Computed values

Calculations on zirconium tungsten silicide (ZrWSi2) (P-6m2) with DFT-PBE yield a resistivity times mean free path, ρλ (in the basal plane) of 10.03 10⁻¹⁶ Ω m² and a resistivity times mean free path, ρλ (along c) of 12.36 10⁻¹⁶ Ω m².
With DFT-r2SCAN, we obtain for a sheet of TaTeSe (uniaxially strained in-plane by +2.4%, normal to a shortest lattice vector) a transverse strain in the plane of -0.706 %.
With DFT-PBEsol, we obtain for strontium calcium rhodium oxide (SrCaRh3O8) (R3m) an energy of formation of -1.54 eV/atom.
With SevenNet-0 (machine-learned potential), we obtain for Y3TlZnP4 (P-43m) a volume of 30.2 Å³/atom.
With DFT-PBE, we obtain for lanthanum bismuth gallium oxide (LaBiGa2O6) (P4/mmm) (under 9 GPa pressure) a change in volume of -4.582 %.
With DFT-PBE, we obtain for MgCdInGa3O8 (R3m) (remark: doubtful: it includes the strain energy of another functional's geometry) an energy of formation of -1.79 eV/atom.
Calculations on In3Al3As3Bi2Sb (Cm) with MACE-MPA-0 (machine-learned potential) yield a shear modulus (Hill average) of 13.25 GPa, a Young's modulus (Hill average) of 35.92 GPa, a Poisson's ratio (Hill average) of 0.355, a longitudinal speed of sound in a polycrystal of 3.296 km/s, a transverse speed of sound in a polycrystal of 1.562 km/s and an elastic Debye temperature of 167.8 K.
With DFT-PBEsol, we obtain for Ta2WMoP4 (Pm) a density of states within about 0.2 eV of the Fermi level of 0.468 states/eV per atom.
With DFT-r2SCAN, we obtain for Cu3Ni intermetallic (I4/mmm) (uniaxial strain ε = -2% along [100]) (remark: doubtful: the average over energy may be far from the value at the Fermi level itself, and can even change the other way) a density of states within about 0.2 eV of the Fermi level of 0.441 states/eV per atom.
As measured, unstrained FeSi (P213) has a smallest direct gap of 0.08 eV (single crystal, 4.2 K, infrared reflectivity and THz spectroscopy). Calculations on B20 FeSi (ε_biax = -0.5% in the (111) plane) with DFT-PBE (remark: doubtful: the gap is so narrow that the bands may be crossed or inverted) yield a theoretical smallest direct gap of 0.160 eV.
With DFT-PBE, we obtain for Sn2GeTe3 (P-3m1) ([1-100], [11-20] shear strain component = +3.6%) a mean distance to the nearest neighbour of 3.082 Å, a shortest distance from Ge to its first shell of neighbours of 3.010 Å and a longest distance from Ge to its first shell of neighbours of 3.079 Å.
Calculations on Ni6HgSn (R-3m) with DFT-PBEsol yield a lattice constant a of 4.140 Å, a lattice constant c of 20.31 Å, a density of 11.10 g/cm³ and a mean distance to the nearest neighbour of 2.513 Å.